BiIn (space group P4/nmm), under uniaxial strain of -2.4% in the [001] direction
functional: PET-OMat-S (machine-learned potential)
remark: without LO-TO splitting
ω_max(Γ): 120 1/cm

O2Ti (space group P3_121)
functional: PBEsol
atomic volume: 20 A^3/atom
expt.: O2Ti (P42/mnm): volume 10.41 Å³/atom (diffraction)

AgMo (space group P4/mmm)
functional: LDA
atomic volume: 15 A^3/atom

rock-salt SSn
functional: PBE
atomic volume: 25 A^3/atom
expt.: volume 24.39 Å³/atom (diffraction)

GaIn2PSb2 (space group Imm2)
functional: PET-OMat-S (machine-learned potential)
wavenumber of the lowest-lying optical phonon at the Brillouin zone centre (negative if imaginary): 42.40 1/cm

Si4TiV2Zr (space group Pmm2)
functional: PET-OMat-S (machine-learned potential)
atomic volume: 15 A^3/atom

HgI4Pb (space group R-3m)
functional: r2SCAN+rVV10
conduction-band effective mass: 0.50 m_0

AgF3Li2 (space group P6_3/mcm)
functional: WC
remark: without LO-TO splitting
ω_max(Γ): 534 1/cm

Na2GaAlO4 (space group P-3m1)
functional: r2SCAN
remark: doubtful: it includes the strain energy of another functional's geometry
formation energy: -2.1 eV per atom

AgInSn (space group P3m1)
functional: PET-OMat-S (machine-learned potential)
remark: without LO-TO splitting
ω_max(Γ): 117 1/cm

Br2Co, sheet, biaxial in-plane strain ε = +3%
functional: MS2
ionisation energy: 6.7 eV

Ga4SSe2Te (space group R3m)
functional: LDA
wavenumber of the lowest-lying optical phonon at the Brillouin zone centre (negative if imaginary): 20.89 1/cm

InO6Pb2Sr (space group Fm-3m)
functional: SevenNet-l3i5 (machine-learned potential)
remark: without LO-TO splitting
ω_max(Γ): 624 1/cm

HfNb2TiC4 (space group C2/m), +2.4% biaxial strain in the (001) plane, other dimensions held
functional: PBEsol
DOS near EF (about ±0.2 eV): 0.336 states/eV per atom
ΔE vs. the undeformed cell: 26.01 meV/atom
mean in-plane stress σ∥ (positive = tensile): 15.31 GPa

matlockite-type BrFSr (space group P4/nmm)
functional: PBEsol+D3(BJ)
mean clamped-ion dielectric constant: 3.226
isotropically averaged refractive index n(λ → ∞): 1.796
extraordinary minus ordinary refractive index: -0.042
expt.: refractive index 1.711 (powder, at 589 nm, along c, grain immersion in white light)

CsF10Fe3 (space group Pma2)
functional: PBE+U
max. atomic spin moment ms: 4.430 μB

LiGdO2 (space group I41/amd)
functional: PBEsol
formation energy: -2.9 eV per atom

CaCl6LaNa (space group P312)
functional: AM05
wavenumber of the lowest-lying optical phonon at the Brillouin zone centre (negative if imaginary): 29.81 1/cm

Se5Sn3TaTe3 (space group Pm)
functional: PBE+D3(BJ)
calculated electronic band gap: 0.0 eV

CsLaBi (space group I4/mmm)
functional: LAK
remark: doubtful: it includes the strain energy of another functional's geometry
formation energy: -0.7 eV per atom

O5SiZn3 (space group P4/nmm), (001) in-plane biaxial strain of +1%
functional: PBE
remark: doubtful
hole conductivity effective mass (directional harmonic mean): 1.490 m_0

AlN2Sc (space group P3m1)
functional: PBE0
calculated smallest valence-to-conduction band gap at the same k-point: 5.219 eV

SeTeW (space group P6_3mc)
functional: PBE+D3(BJ)
wavenumber of the lowest-lying optical phonon at the Brillouin zone centre (negative if imaginary): 27.53 1/cm
mean clamped-ion dielectric constant: 15.09

Hf2S6Zr (space group R-3), ε_biax = +2% in the (0001) plane, all other strains zero
functional: vdW-DF-cx
ΔE vs. the undeformed cell: 9.217 meV/atom
mean in-plane stress σ∥ (positive = tensile): 3.292 GPa